Computed values

At the PW91 level, a sheet of CoCl2 shows a largest spin moment on one atom of 2.499 μB. According to DFT (PBE), HfV2Au4Si4 in Immm has a largest spin moment on one atom of 0.000 μB. According to LDA+U, the titanium vanadium oxide TiVO4 in Pnc2, orthorhombic has a largest spin moment on one atom of 0.993 μB. At the PBE+U level, CrTaO4 in Pmn21 (spins alternating (001) planes) shows a largest spin moment on one atom of 2.889 μB. At the SCAN level, the potassium copper manganese sulfide KCuMnS2 in I-4m2, tetragonal shows a largest spin moment on one atom of 4.222 μB. At the BLYP level, the silver gallium vanadium telluride Ag2GaVTe4 in I-4, tetragonal (+1% [001] uniaxial strain) shows a largest spin moment on one atom of 2.073 μB, an energy relative to the unstrained cell of -0.072 meV/atom and a uniaxial stress, positive in tension of 0.200 GPa. At the DFT (PBEsol) level, the zirconium vanadium nitride Zr2V3N5 in R-3m, rhombohedral shows a largest spin moment on one atom of 0.000 μB. According to DFT (PBE), the ytterbium manganese antimonide YbMn2Sb2 in P-3m1, trigonal (under biaxial strain of -2% in the (0001) plane) has a largest spin moment on one atom of 4.116 μB. As measured, unstrained YbMn2Sb2 (P-3m1) has an ordered moment of 3.6 μB (for Mn, give or take 0.1, by neutron diffraction). According to rev-vdW-DF2, CoBrI in R3m has a largest spin moment on one atom of 2.044 μB. According to DFT (PBE), HfTiCr4 in P-3m1 has a largest spin moment on one atom of 0.000 μB. At the HSE06@PBE level, antifluorite K2ReCl6 in Fm-3m, cubic (remark: not the ground state) shows a largest spin moment on one atom of 2.203 μB. When it is measured, the ordered moment is 2.6 μB (for Re, neutron diffraction). At the r2SCAN meta-GGA level, the lead titanium ruthenium oxide Pb2TiRuO6 in Pmm2, orthorhombic (under biaxial strain of -0.8% in the (001) plane) shows a largest spin moment on one atom of 1.095 μB. At the r2SCAN meta-GGA level, a sheet of SnGeRhVTe6 (+2.4% biaxial strain in its plane) shows a largest spin moment on one atom of 1.907 μB. At the HSEsol level, spinel ZnCr2S4 shows a largest spin moment on one atom of 3.107 μB. At the mBJ level, MnAl2O4 spinel in Fd-3m, cubic (under biaxial strain of -2.4% in the (001) plane) shows a largest spin moment on one atom of 4.438 μB. Experimentally, unstrained MnAl2O4 (cubic, Fd-3m) has an ordered moment of 3.91 μB (for Mn, 4.2 K). At the DFT (PBEsol) level, the cadmium nickel oxide CdNiO2 in R-3m, rhombohedral shows a largest spin moment on one atom of 1.509 μB. At the DFT-LDA level, MnHgS2 in P3m1 (remark: not the ground state) shows a largest spin moment on one atom of 4.136 μB. According to DFT (PBE), CdMnTi2O6 in R3 (-0.75% biaxial strain in the (0001) plane) has a largest spin moment on one atom of 3.993 μB, an energy relative to the unstrained cell of 1.466 meV/atom and a mean in-plane stress, positive in tension of -2.588 GPa. At the r2SCAN meta-GGA level, the potassium manganese oxide K6Mn2O7 in P21/c, monoclinic shows a largest spin moment on one atom of 2.600 μB. According to PBE+U, the cesium rubidium gadolinium chloride Cs2RbGdCl6 in Fm-3m, cubic has a largest spin moment on one atom of 6.850 μB. At the DFT (PBE) level, the cobalt nickel fluoride CoNiF4 in Cmmm, orthorhombic (remark: doubtful: the run may have ended in a false, metastable or unconverged electronic or spin state) shows a largest spin moment on one atom of 2.601 μB. At the r2SCAN meta-GGA level, the sodium manganese tantalum oxide Na3Mn2TaO6 in Fddd, orthorhombic shows a largest spin moment on one atom of 4.510 μB. At the vdW-DF-cx level, the rubidium chromium thallium fluoride Rb2CrTlF6 in Fm-3m, cubic shows a largest spin moment on one atom of 2.730 μB. At the PBE+U level, the europium calcium oxide Eu4CaO5 in I4/m, tetragonal shows a largest spin moment on one atom of 6.720 μB. At the SCAN level, MoTaS3Se in P-6m2, hexagonal (with the lattice vectors of MoReS3Se) shows a largest spin moment on one atom of 0.375 μB. At the DFT (PBE) level, the hafnium cobalt boride HfCoB in Pmma, orthorhombic shows a largest spin moment on one atom of 0.000 μB. At the HSE06 hybrid DFT level, a nanosheet of chromium chloride CrCl3 (in-plane ε_xx = ε_yy = +1%) shows a largest spin moment on one atom of 2.994 μB. According to r2SCAN meta-GGA, the manganese nickel chromium oxide MnNi3Cr8O16 in Pmm2, orthorhombic has a largest spin moment on one atom of 4.430 μB. According to HSE06 hybrid DFT, SrFeCO2 in P4/mmm, tetragonal (antiferromagnetic order between adjacent (100) planes) has a largest spin moment on one atom of 3.194 μB. At the r2SCAN meta-GGA level, the manganese selenide MnSe in F-43m, cubic (antiferromagnetic order between adjacent (111) planes) shows a largest spin moment on one atom of 4.365 μB and an energy relative to the ferromagnetic start of -105.8 meV per Mn atom. According to DFT-LDA, ilmenite-type MnSnO3 in R-3 (-0.75% uniaxial strain along [1-100]) has a largest spin moment on one atom of 4.721 μB. According to DFT (PBEsol), the scandium titanium bismuth oxide Sc2TiBiO6 in R3, rhombohedral has a largest spin moment on one atom of 0.295 μB.